Calculated properties

According to r²SCAN, the neutral V_Zn defect in ordered Mg0.25Cd0.5Zn0.25S (P3m1, No. 156) (32-atom cell) has a computed largest energy gap near the Fermi level of 1.738 eV and a computed ε(lowest unoccupied) − ε(highest occupied) of 0.169 eV.
At the PBE0 level, ordered In0.5Al0.5N (Cm, No. 8) shows a computed largest energy gap near the Fermi level of 2.967 eV and a computed ε(lowest unoccupied) − ε(highest occupied) of 2.967 eV. When In0.5Al0.5N (alloy, wurtzite, P63mc) is measured, the optical gap is 2.56 eV (film, sputtered on sapphire, degenerate n-type 10^20-10^21 cm-3, Burstein-Moss shifted).
At the B3LYP level, the neutral V_Se defect in ordered MgS0.5Se0.25Te0.25 (Cmmm, No. 65) (32-atom cell) shows a computed largest energy gap near the Fermi level of 1.673 eV and a computed ε(lowest unoccupied) − ε(highest occupied) of 1.673 eV.
At the GGA-PBEsol level, Sb substituting for Ge in ZnGeN2 (R3m) (1 in 7) (remark: doubtful: the moment doesn't fit the electron count, so bands are partly filled on this k-mesh) shows a computed largest energy gap near the Fermi level of 0.664 eV and a computed ε(lowest unoccupied) − ε(highest occupied) of 0.000 eV. Experimentally, undoped ZnGeN2 (Pna21) has a band gap of 3.2 eV (powder, diffuse reflectance at room temperature).